Computed values

NiPd, (110) slab, about 8 Å thick ({100} on the underlying cubic axes), with Co for the outermost Ni
functional: DFT (PBE)
net moment: 0.87 μB per atom

V2MnFe (space group P4/mmm)
functional: r2SCAN meta-GGA
remark: doubtful
net moment: 0.24 μB per atom

alpha-MnTe (space group P63/mmc)
functional: DFT (PBE)
remark: not the ground state
net moment: 2.06 μB per atom

YMn6Sn2Si2Ge2 (space group P6/mmm, #191)
functional: DFT (PBE)
net moment: 0.91 μB per atom

Fe2CoCu (space group Pmmm, #47)
functional: DFT (PBEsol)
net moment: 1.70 μB per atom

CdCl2-type CoCl2 (space group R-3m), sheet, 2 layers
functional: r2SCAN+rVV10
net moment: 1.00 μB per atom

bcc Fe(001) (space group Im-3m, #229), 4.2 Å film
functional: DFT (PBEsol)
net moment: 2.75 μB per atom

YNi3Rh2 (space group P6/mmm, #191)
functional: DFT (PBEsol)
net moment: 0.13 μB per atom

CrMnAs2, (010) slab, about 12 Å thick (on the ordered crystal's own axes), with Fe for the outermost Cr
functional: DFT (PBEsol)
net moment: 0.87 μB per atom

CdMnTe2(10-10) (space group P-3m1, #164), 7.3 Å film
functional: DFT (PBE)
remark: not the ground state
net moment: 1.20 μB per atom

CrTiHfN3(010) (space group Imm2, #44), 8.6 Å film
functional: optB88-vdW
net moment: 0.40 μB per atom

TiCoGe (space group P31m, #157)
functional: revTPSS
net moment: 0.10 μB per atom

TaVO4(010) (space group Cmmm, #65), 10.1 Å film
functional: DFT (PBE)
net moment: 0.33 μB per atom

Heusler Co2FeGe (space group Fm-3m, #225)
functional: DFT-LDA
net moment: 1.24 μB per atom
measured: net moment = 1.44 μB/atom

Co3Ge2(11-20) (space group P-6m2, #187), 7.9 Å film
functional: DFT (PBE)
net moment: 0.55 μB per atom

MnCoP (space group P-62m)
functional: DFT (PBE)
net moment: 1.01 μB per atom
measured: MnCoP (Pnma): saturation moment per atom = 1 μB (approximate)

Co (space group Fm-3m), (001) surface, 19.0 Å film
functional: WC
net moment: 1.66 μB per atom

tetrataenite (NiFe), (110) slab, 5.2 Å film
functional: DFT (PBEsol)
remark: doubtful: the k-mesh, or the interpolation on it, may be too coarse
net moment: 1.75 μB per atom

MgCuZn2O4 (space group Pm, #6)
functional: DFT-LDA
net moment: 0.10 μB per atom

MnBi2P2I2 (space group R-3m, #166), two-dimensional (2D) nanosheet, 2 layers
functional: DFT-LDA
net moment: 0.69 μB per atom

FeCoB (space group Ima2, #46)
functional: r2SCAN meta-GGA
net moment: 1.21 μB per atom

Ti4Fe3Co (space group Im-3m, #229)
functional: DFT (PBE)
net moment: 0.11 μB per atom

FeRh, (110) slab, about 8 Å thick
functional: r2SCAN meta-GGA
net moment: 2.17 μB per atom

FeCo2Ni2(110) (space group I4/mmm, #139), 5.3 Å film
functional: DFT (PBE)
net moment: 1.54 μB per atom

Ni(001), 3.5 Å film
functional: PW91
net moment: 0.68 μB per atom

CoFe (space group Cmmm, #65)
functional: DFT (PBE)
net moment: 2.21 μB per atom
measured: Fe0.5Co0.5 (Pm-3m): saturation moment per atom = 2.42 μB (magnetization)

Co3Ir (space group P63/mmc, #194)
functional: r2SCAN+rVV10
net moment: 1.62 μB per atom

KFe2As2(101) (space group I4/mmm, #139), 3.6 Å film
functional: r2SCAN meta-GGA
remark: doubtful: the k-mesh, or the interpolation on it, may be too coarse
net moment: 0.87 μB per atom

MnCoF4, (100) slab, about 10 Å thick ({110} on the underlying tetragonal axes), with Cl for the outermost F
functional: PBE+U
net moment: 1.33 μB per atom

V2MnCo(110) (space group P4/mmm, #123), 4.0 Å film
functional: DFT (PBEsol)
net moment: 0.00 μB per atom

Fe3Co2 (space group R-3m, #166)
functional: DFT (PBE)
net moment: 2.25 μB per atom

VNbO4 (space group I-4m2, #119)
functional: HSEsol
net moment: 0.33 μB per atom